DFT results

compound, symmetry, method, volume [Å³/atom], measured
CsBi4Te6, C2/m, PBE+D3, 36.3, "volume 36.49 Å³/atom (293 K, diffraction)"